Formula	Symmetry	System	Functional	Remark	Result	experimental value
TaMo15	Pm-3m	(001) plane strained biaxially by +1.5%, remaining dimensions unchanged	DFT (r2SCAN)	-	average nearest-neighbor distance 2.754 Å; shortest Ta–neighbor distance in the first coordination shell 2.779 Å; longest Ta–neighbour distance in the first coordination sphere 2.779 Å	-
CaCuAs	P4/nmm	-	DFT (PBEsol)	-	formation energy per atom -0.76 eV per atom	-
CrSBr	Pmmn	-	v2-sregTM	-	maximum site-projected spin moment 2.923 Bohr magnetons	ordered moment 3.09 μB (orthorhombic FeOCl-type, for Cr, 1.8 K, neutron powder diffraction)
Cd5OTe4	I-4m2	uniaxially strained by -1.2% along [001]	evGW0@PBEsol	-	calculated minimum direct band gap 1.069 eV	-
CoPd7Si2	I4/mmm	-	DFT (r2SCAN)	-	magnetic moment 0.26 Bohr magnetons per atom	-
MoReSe4	-	atomically thin sheet, ε = +1% along the shortest lattice translation, zero transverse strain	DFT (r2SCAN)	-	work function Φ 4.38 eV	-
VSnPtTe6	Cm	-	DFT (PBEsol)	-	magnetic moment 0.15 Bohr magnetons per atom	-
Mg2Zn5O7	Imm2	Imm2 ordered phase, 29% dissimilar pairs	SOGGA	doubtful: it includes the strain energy of another functional's geometry	formation energy per atom -1.75 eV per atom	-
Fe9Al2Si	P-3m1	-	MACE-MPA-0 (machine-learned potential)	-	elastic constant C44 46.73 GPa; Poisson's ratio (Voigt–Reuss–Hill average) 0.375; longitudinal acoustic velocity (polycrystalline average) 5.834 km s⁻¹; transverse wave speed cT in a polycrystalline solid 2.608 km s⁻¹; Debye temperature from elastic constants 386.4 K	-
Zr3TiSe8	Cmmm	-	BEEF-vdW	-	minimum optical phonon frequency ω_min at the Γ point (imaginary modes negative) -69.85 1/cm	-
Pb2ZnSnTe4	P4/mmm	at 1 GPa	DFT (PBEsol)	-	electronic DOS in a window of about ±0.2 eV centered on the Fermi energy 0.230 states/eV per atom	-
PtZn	Pmmn	-	SCAN+rVV10	-	atomic volume 14.0 Å³ per atom	PtZn (P4/mmm): volume 14.40 Å³/atom (diffraction)